Within hybrid DFT (HSE06), a (110) thin film of SnPb3Se4 (~12 Å thick ({100} of the parent cubic lattice), outermost Sn replaced by Zn) is found to have an IP of 4.4 eV. Within DFT-PBEsol, Zn2Hg2CdTe5(100) surface (I-4m2) (6.7 Å thick film) is found to have an IP of 5.0 eV. Within r²SCAN+rVV10, the (010) surface of Pb4SnSe2Te3 (Cm) (8.9 Å film) is found to have an IP of 4.8 eV. PbCsCl2Br(101) surface (P4/mbm) (9.4 Å thick film) was studied in N12-SX, where its IP equals 6.3 eV. Within DFT (r2SCAN), CuSrSeF(100) surface (P4/nmm) (8.0 Å thick film) is found to have an IP of 3.8 eV. A 2D sheet of In3SeF7 was studied in N12 (remark: doubtful), where its IP equals 7.4 eV. Within r²SCAN+D3(BJ), CaNaP(110) surface (F-43m) (9.5 Å thick film) is found to have an IP of 3.9 eV. Within DFT (r2SCAN), a (110) film of CdSnSb2 (about 14 Å thick, with Bi for the outermost Sb) is found to have an IP of 4.6 eV. Within DFT (r2SCAN), BiSnCs(11-20) surface (P63mc) (9.2 Å thick film) is found to have an IP of 3.4 eV. Within hybrid DFT (HSE06), CaLi2Br4(010) surface (C2/m) (8.5 Å thick film) is found to have an IP of 7.5 eV. Within vdW-DF3-opt2, Ge2Si(001) surface (P2/m) (H-terminated 9.7 Å slab) is found to have an IP of 4.8 eV. Within r²SCAN+D3(BJ), a Cl-for-Br substitution (Cl_Br) in a sheet of ZrS2Br2 (Cl doping level: 25%) (remark: doubtful: the result may have an error that comes from the set-up or the analysis) is found to have an IP of 6.4 eV. Within DFT (r2SCAN), a 2D sheet of TiZrSe4 (C2/m) (1 monolayer) is found to have an IP of 5.6 eV. Within vdW-DF2, In3ScS6(010) surface (P21/m) (5.7 Å thick film) is found to have an IP of 6.6 eV. AlBP2(100) surface (Pmn21) (15.5 Å thick film) was studied in DFT-PBEsol, where its IP equals 5.1 eV. Within DFT-PBEsol, Cd2ZnBe3Se3Te3(10-10) surface (P31m) (12.2 Å thick film) is found to have an IP of 5.4 eV. Ce substituting for Th in a sheet of Th2S2SeH2 (12.5% Ce) was studied in DFT (r2SCAN) (remark: doubtful), where its IP equals 7.5 eV. A 2D sheet of Mo2Nb2S3Se5 (Cm) (2-layer stack) was studied in HSE06+D3(BJ) (remark: doubtful), where its IP equals 6.1 eV. NbTl2CsTe4(001) surface (I-42m) (9.0 Å thick film) was studied in DFT (LDA), where its IP equals 5.4 eV. Within v2-sregTM, RbO2F2(010) surface (C2/m) (8.8 Å thick film) is found to have an IP of 6.1 eV. Within hybrid DFT (HSE06), Si(100) surface (P21/m) (H-terminated 14.2 Å slab) is found to have an IP of 5.3 eV. Within hybrid DFT (HSE06), SnBe2GeP4(100) surface (I-4) (10.5 Å thick film) (remark: doubtful: the cells may differ in a second way, such as a distortion that only some of them made, so their differences needn't come from the stated change) is found to have an IP of 5.4 eV. Within DFT (r2SCAN), the (010) surface of Pb5STe4 (C2/m) (6.7 Å film) is found to have an IP of 4.5 eV. Al3Ga2PAs4(11-20) surface (R3m) (6.0 Å thick film) was studied in DFT (r2SCAN), where its IP equals 5.6 eV. A neutral vacancy on the Te sublattice (V_Te) (next to 3 In) in a sheet of InSbSeTe2 (35-atom host supercell) was studied in HSEsol (remark: doubtful), where its IP equals 4.8 eV. Within DFT-PBEsol, the (010) surface of RbNbS3 (Cmc21) (6.1 Å film) is found to have an IP of 4.7 eV. A (110) thin film of B4CO4 (with a thickness of about 12 Å, orientation given in the ordered crystal's own axes) was studied in MVS, where its IP equals 7.4 eV. Within DFT-PBEsol, a neutral Se-on-Te antisite defect (Se_Te) (site 1 of 4) in a sheet of BiSbTe2Se (20-atom host supercell) (remark: doubtful) is found to have an IP of 5.5 eV. A 2D sheet of SnW2S5Te (Cm) (1 monolayer) was studied in rVV10 (remark: doubtful), where its IP equals 5.9 eV. Within HSEsol, SnCu2S3(100) surface (Cmc21) (11.4 Å thick film) is found to have an IP of 5.6 eV. Measurements on SnCu2S3 (Cc) find an ionisation energy of 5.18 eV (powder, photoemission yield spectroscopy). CrRbI3(100) surface (C2/m) (20.4 Å thick film) was studied in DFT (r2SCAN), where its IP equals 4.2 eV. Within DFT-PBEsol, ZnHgBeTe3(010) surface (Imm2) (4.3 Å thick film) is found to have an IP of 5.0 eV.